Computed values

CeMoO4Cl (space group Pc); r²SCAN; spin moment of Ce 0.93 μB; spin moment of Mo 0.01 μB
NaCl-type LiI; r2SCANh; energy of formation -1.40 eV per atom [measured: formation enthalpy = -271 kJ/mol (cubic)]
V5Ge3 (space group I4/mcm); r2SCAN0; spin moment of V 2.21 μB
diopside (CaMgSi2O6); PBE; electronic permittivity 3.00
fcc Al; vdW-DF3-opt2; bulk modulus 77 GPa [measured: bulk modulus = 72.2 GPa (300 K)]
cubic spinel CdCr2O4; PBE; calculated band gap 1.30 eV
Li2B4O7 (space group I41cd); optB88-vdW; energy of formation -2.61 eV per atom [measured: formation enthalpy = -804 kcal/mol (298 K)]
B1 YbTe; optB86b-vdW; lattice constant a 6.221 Å [measured: a = 6.366 Å (diffraction)]
SeO2 (space group P42/mbc); optB86b-vdW; energy of formation -0.76 eV per atom [measured: formation enthalpy = -225.4 kJ/mol (tetragonal, 298.15 K)]
B2 LuIr (space group Pm-3m); PBE; energy of formation -0.88 eV per atom [measured: formation enthalpy = -171 kJ/mol (298 K, high temperature calorimetry)]
chromium chloride CrCl2 (space group Pnnm); SCAN; lattice constant a 5.995 Å; lattice constant b 6.662 Å; lattice constant c 3.445 Å [measured: a = 6.624, b = 5.974, c = 3.488 Å (X-ray powder diffraction, on the paper's own axes)]
Eu3S4 (space group I-43d); revPBE; spin moment of Eu 6.46 μB